Computed values

PbZnF₆(011̄2) surface [R3̄]; band alignment in G0W0 (on r2SCAN's bands); quasiparticle ionisation energy (IE) from G_0W_0 12.24 eV; G0W0 electron affinity 6.82 eV
PbMgTeO6 [P312]; r²SCAN; crystallographic density D_x 7.13 g/cm³; energy relative to competing phases 22 meV per atom; cohesive energy of the solid 4.14 eV atom⁻¹
Ta3N5 [Cmcm]; r2SCAN+rVV10; calculated E_g 1.58 eV
Ac₄Ir₁₆B₁₆H [P1], no spin; r²SCAN; calculated E_g 0.00 eV
LaScSb [P4/nmm]; r2SCAN+rVV10; largest atomic magnetic moment 0.27 μB; μ_0M_s 0.01 T; abs(P(E_F)) 37 %
La₃Te₂Br₂ [R3̄m]; vdW-DF3-opt2; magnetic moment per atom 0.00 Bohr magnetons per atom
chalcopyrite ZnSiP₂(1 1 0) surface; r2SCAN+rVV10; ionization potential (semilocal DFT) 5.65 eV; χ (semilocal DFT) 4.12 eV
BaIr [Pm-3m]; PBE; volume per atom 26.8 Å³/atom
BaNi₂GeSi [Amm2]; r2SCAN+rVV10; crystallographic density D_x 5.96 g/cm³; cohesive energy of the solid 4.74 eV atom⁻¹; density of states at the Fermi energy 0.323 per eV per atom
AcMg₂PdSi [I4/mmm]; r²SCAN; formation enthalpy -0.59 eV atom⁻¹
rock-salt CaS [Fm-3m]; r²SCAN; crystallographic density D_x 2.59 g/cm³; energy relative to competing phases -399 meV per atom; cohesive energy of the solid 4.98 eV atom⁻¹ [measured: density = 2.602 g/cm³ (rock salt, 298 K, X-ray density), cohesive energy = 4.85 eV per atom (rock-salt)]
tetragonal BaO₂, no spin; r2SCAN+rVV10; formation enthalpy -2.17 eV atom⁻¹ [measured: BaO2 (tetragonal, I4/mmm): formation enthalpy = -630 kJ/mol (298 K)]
BP [P6₃mc]; r²SCAN; crystallographic density D_x 2.97 g/cm³; cohesive energy of the solid 5.27 eV atom⁻¹ [measured: BP (F-43m): cohesive energy = 5.14 eV per atom (with the zero-point energy taken out); BP (diamond-like, F-43m): density = 2.966 g/cm³]
GaSe, doped with 10^16.5 cm⁻³ Zn, grown at 900 °C with anion share 1; VASP (PBEsol with hybrid band edges) (remark: in holes, at the solubility limit); common logarithm of the doping limit per cubic centimetre 15.69
1T-NbS₂; optB86b-vdW; layer exfoliation energy 29.7 meV/Å²
ZnBe₂O₃(0 1 0) surface [Imm2]; r²SCAN; ionization potential (IP) 6.73 eV
RbLaCu₂Sb₂ [P3̄m1]; r²SCAN; crystallographic density D_x 5.81 g/cm³; energy relative to competing phases 7 meV per atom; cohesive energy of the solid 3.62 eV atom⁻¹; density of states at the Fermi energy 0.16 per eV per atom
Ba₂SrH₆ [P6̄2m]; r²SCAN; formation enthalpy -0.64 eV atom⁻¹
CaOsSi₃(1 0 0) surface [I4mm]; r²SCAN; vacuum work function 4.01 eV
Li₂Nb₈Rh₇Pt₂ [I4/mmm]; r2SCAN+rVV10; formation enthalpy -0.47 eV atom⁻¹
(Mg, In)-codoped GaN (10^15 and 10^19 cm⁻³, respectively) grown at 900 °C with anion share 1 under a hydrogen partial pressure of 10^0 bar and post-annealed at 900 °C; our DFT code (r2SCAN) (remark: hydrogen from H2 or its compound with the anion, whichever gives it the lower chemical potential); Fermi energy at 300 K 0.298 eV; acceptor ionisation energy 0.218 eV
Li₂MgO₂ [P3̄m1], face: (0 0 1); r²SCAN; area fraction of {0001} facets in the Wulff shape 37 %
MoAlSi [P3212], interstitial H; r²SCAN; binding energy (BE) of one additional H atom -0.27 eV; volume change on inserting one H atom 2.7 Å³; net spin moment change of the simulation cell after inserting one hydrogen atom 0.00 μB
CuNb₂PS₂ [P6̄m2]; r²SCAN; volume per atom 16.2 Å³/atom
Cd₂PCl₂ [C2/m], no spin; r²SCAN; volume per atom 24.3 Å³/atom [measured: Cd2PCl2 (P21/c): volume = 23.90 Å³/atom (diffraction)]
YZr₃N₅ [Cm], compare: mixture; LDA against the same mixture; ΔE_LDA vs. competing-phase mixture 58 meV per atom
AlN: AlN with 2 O added and 3 N removed, in charge state +2, structure 45ce17; r²SCAN; total energy change from the initial state -0.43 eV
doped Al₄As₃Sb layer (d = 1 µm, N = 1·10¹⁵ cm⁻³); VASP (mBJ) (remark: an upper limit); log10 tunneling leakage at breakdown -20 A/cm²
YZr2Ta3W4 [P4/mmm]; r²SCAN; volume per atom 19.8 Å³/atom
Ir Σ5(310) STGB with S–Y co-segregation; VASP (PBEsol); γ_GB -1.75 J/m²; ΔE_seg -2.62 eV per solute; solute embrittlement potency (EP) 1.50 eV per solute
LaDySi [Pnma], (210) surface; r²SCAN; vacuum work function 3.29 eV
NaN₃ [C2/m]; r2SCAN+rVV10; magnetic moment per atom 0.00 Bohr magnetons per atom